- Zr2TiWSi4 [Pmm2]: PET-OMat-S (machine-learned potential) formation energy -0.41 eV per atom
- Al3NPAs [P3m1], -1% biaxial strain in the (0001) plane: PBEsol lattice constant a 3.624 Å, lattice constant c 9.178 Å, density 3.195 g/cm³, mean distance to the nearest neighbour 2.145 Å, shortest distance from As to its first shell of neighbours 2.359 Å, longest distance from As to its first shell of neighbours 2.436 Å
- MgCl$_{2}$ (magnesium dichloride) [P$\bar{4}$m2, tetragonal]: PET-OMat-S+D3(BJ) (machine-learned potential) volume 26.0 Å³ per atom; vs lab value: MgCl2 (P-3m1): volume 22.68 Å³/atom (diffraction)
- Hf5CN4 [R-3m], +1.5% biaxial strain in the (0001) plane: SevenNet-0 (machine-learned potential) volume 12.0 Å³ per atom
- TiSnS$_{4}$ [Imma, orthorhombic], under biaxial strain of -3% in the (001) plane: PET-OMAD-S (machine-learned potential) volume 20.3 Å³ per atom
- Sc$_{2}$CH$_{2}$ [I$\bar{4}$m2, tetragonal]: PBEsol (remark: doubtful: the cell is unstable against strain in DFT) elastic constant C11 102.1 GPa, elastic constant C12 31.58 GPa, elastic constant C13 43.18 GPa, elastic constant C33 109.3 GPa, elastic constant C44 -30.90 GPa
- rock-salt yttrium monoarsenide: PBE density of states within about 0.2 eV of the Fermi level 0.113 states/eV per atom, shear modulus (Hill average) 52.34 GPa, Young's modulus (Hill average) 128.1 GPa, elastic constant C11 181.3 GPa, elastic constant C12 25.26 GPa, elastic constant C44 39.86 GPa
- GeTiO$_{4}$ [P$\bar{4}$2$_{1}$m, tetragonal]: PBEsol formation energy -2.43 eV per atom
- MnB$_{2}$ (manganese diboride) [P6/mmm, hexagonal], under biaxial strain of -2.4% in the (11$\bar{2}$0) plane: PBE (remark: not the ground state) strain normal to the (11-20) plane 1.168 %
- YAl$_{3}$N$_{4}$ [C2/m, monoclinic]: GLLB-SC electron effective mass 0.38 electron masses
- Cd$_{4}$SeTe$_{3}$ [R3m, rhombohedral]: r2SCAN calculated band gap 0.78 eV
- γ-CuTi-type TiAg: PBE density 7.499 g/cm³, mean distance to the nearest neighbour 2.798 Å, lattice constant a 3.263 Å, lattice constant c 6.478 Å, mean distance from the Ag site to its 9 nearest neighbours 2.871 Å; vs lab value: a = 4.11 Å (tP4)
- Cd$_{2}$GaTaBi$_{4}$ [Pmm2, orthorhombic]: PBEsol volume 34.5 Å³ per atom
- Au [Fm-3m], +1.6% biaxial strain in the (001) plane: LDA volume 16.9 Å³ per atom; vs lab value: unstrained Au (Fm-3m): volume 16.88 Å³/atom (293 K, diffraction)
- Ba2PbTiO6 [Fm-3m]: PBE volume 14.5 Å³ per atom
- Ga$_{3}$Al$_{3}$NSb$_{5}$ [Pmm2, orthorhombic]: PBE density 4.777 g/cm³, mean distance to the nearest neighbour 2.554 Å, lattice constant a 4.218 Å, lattice constant b 4.222 Å, lattice constant c 17.82 Å, mean distance from the Sb site to its 4 nearest neighbours 2.658 Å
- ZnSiCS [P3m1, trigonal], at the lattice parameters of CdSiCS: HSE06@PBE calculated band gap 1.56 eV
- GeSnO$_{4}$ [F$\bar{4}$3m, cubic]: LDA electron effective mass 0.28 electron masses
- β-trisilicon tetranitride, under biaxial strain of -0.75% in the (0001) plane: PET-MAD-S 1.6 (machine-learned potential) volume 10.3 Å³ per atom; vs lab value: unstrained Si3N4 (P63/m): volume 10.39 Å³/atom (150 K, diffraction)
- PbB2SnO6 [R-3]: PBEsol volume 12.1 Å³ per atom
- Zn$_{2}$InSc$_{3}$O$_{8}$ [R$\bar{3}$m, rhombohedral]: LDA calculated band gap 3.09 eV
- ZrTiN$_{2}$ [P4/mmm, tetragonal]: PBEsol volume 10.7 Å³ per atom
- WMoS$_{2}$Se$_{2}$ [Cm, monoclinic], uniaxial ε_[001] = +3.6%, ε$_{⊥}$ = 0: PBE+D3(BJ) calculated band gap 0.75 eV; vs lab value: WMoS2Se2 (alloy, P63/mmc): optical gap 1.74 eV (nanostructure, UV-Vis absorbance)
- Bi2FeAlO6 [Pmm2]: vdW-DF-C09 (remark: not the ground state) largest spin moment on one atom 3.905 μB